Within PBE, Ba2SnTiO6 [P4/mmm, #123] (remark: doubtful: it includes the strain energy of another functional's geometry) is found to have a heat of formation of -2.6 eV atom⁻¹.
zinc-blende SiGe was studied in r²SCAN+SOC (remark: doubtful: it includes the strain energy of another functional's geometry), where its relative energy vs. the R-3m polymorph equals 6.91 meV/atom.
Ni8GeSi7 [Pm, #6] was studied in r2SCAN, where its heat of formation equals -0.4 eV atom⁻¹.
Within CHGNet 0.3.0 (machine-learned potential), L12 NbIr3 is found to have an arithmetic mean of the Voigt and Reuss shear moduli of 42.35 GPa, an aggregate Young's modulus Y (VRH) of 120.5 GPa, a stiffness matrix element C11 of 299.0 GPa, a stiffness matrix element C12 of 242.3 GPa, a stiffness matrix element C44 of 55.40 GPa and a Voigt-Reuss-Hill Poisson ratio ν_VRH of 0.423.
SnMoSe4 [P2/m, #10] (keeping the SnMoS4 lattice) was studied in vdW-DF, where its density of states within about 0.2 eV of the Fermi energy equals 0.598 states/eV per atom.
Within PBE, InGaTe2 [I222, #23] (uniaxial strain ε = +0.75% along [100]) is found to have a volume of 31 Å³/atom.
Within PBEsol, MoRh5 [Cm, #8] is found to have a volume of 14 Å³/atom.
Within LDA, CdHgZr2S6 [R32, #155] is found to have a conduction-band effective mass of 0.38 m_0.
Within PBE, C54 titanium disilicide [Fddd, #70] ([010] axis strained by +2.4%, remaining dimensions unchanged) is found to have an elastic strain energy of 7.110 meV/atom and a uniaxial stress (tension positive) of 6.672 GPa.
Within r2SCAN, RuFe [Pm-3m] is found to have a magnetization M of 2.0 μB per atom.
Within vdW-DF-cx, La2Ag4TlCd [P4/mmm, #123] (sheared by +1.8% between the [001] and [110] axes) is found to have a density of states within about 0.2 eV of the Fermi energy of 0.691 states/eV per atom.
fluorite-type SiO2 [Fm-3m] was studied in LDA, where its relative energy vs. the C2221 polymorph equals 893.4 meV/atom.
Measurements on CdTiO3 (phase not stated) find a band gap of 2.8 eV. cadmium titanate [R3c, #161] was studied in B3LYP, where its theoretical band gap equals 4.5 eV.
aluminum thiophosphate [I222, #23] ((001) plane strained biaxially by +0.8%) was studied in r²SCAN+D3(BJ) (remark: without LO-TO splitting), where its maximum zone-center phonon frequency (no LO-TO splitting) equals 588 cm-1.
Experimentally, Al2Cu (I4/mcm) at ambient pressure has a volume of 14.96 Å³/atom (diffraction). fluorite-type Al2Cu [Fm-3m] (at 20 GPa) was studied in PBE, where its volume equals 14 Å³/atom.
As measured, CdTe (cubic, F-43m) has a band gap of 1.45 eV. Within HSE06@PBE, cadmium telluride [P6_422, #181] is found to have a theoretical band gap of 0.8 eV.